Task: estimate the MACE-MPA-0 (machine-learned potential) result for AlNbC2 (R-3m) (remark: without LO-TO splitting).
Answer: maximum zone-center phonon frequency (no LO-TO splitting) 638 cm-1

Q: What does PET-OMat-S (machine-learned potential) give for PdNiZn2 (Pmmm) (+1.2% shear deformation between [100] and [001]) (remark: without LO-TO splitting)?
A: The maximum zone-center phonon frequency (no LO-TO splitting) is 222 cm-1.

Task: estimate the PBE result for rutile HfO2 (P42/mnm) (remark: without LO-TO splitting).
Answer: maximum zone-center phonon frequency (no LO-TO splitting) 774 cm-1
When HfO2 (P21/c) is measured, the highest zone-centre phonon is 773 cm⁻¹ (Raman scattering).

Q: What does optB88-vdW give for B2 VRu (Pm-3m) (remark: without LO-TO splitting)?
A: The maximum zone-center phonon frequency (no LO-TO splitting) is 42 cm-1.

Task: estimate the PET-OMat-S (machine-learned potential) result for Ga5N4As (R3m) (remark: without LO-TO splitting).
Answer: maximum zone-center phonon frequency (no LO-TO splitting) 645 cm-1

Task: estimate the PBE result for IrPdGe (P4/nmm) (remark: without LO-TO splitting).
Answer: maximum zone-center phonon frequency (no LO-TO splitting) 271 cm-1

Task: estimate the PBEsol result for RuSi (ruthenium monosilicide) (P213) (using the CoSi cell parameters) (remark: without LO-TO splitting).
Answer: maximum zone-center phonon frequency (no LO-TO splitting) 580 cm-1

Q: What does CHGNet 0.3.0+D3(BJ) (machine-learned potential) give for ScHO2 (Cmc21) (under an applied pressure of 6 GPa) (remark: without LO-TO splitting)?
A: The maximum zone-center phonon frequency (no LO-TO splitting) is 2605 cm-1.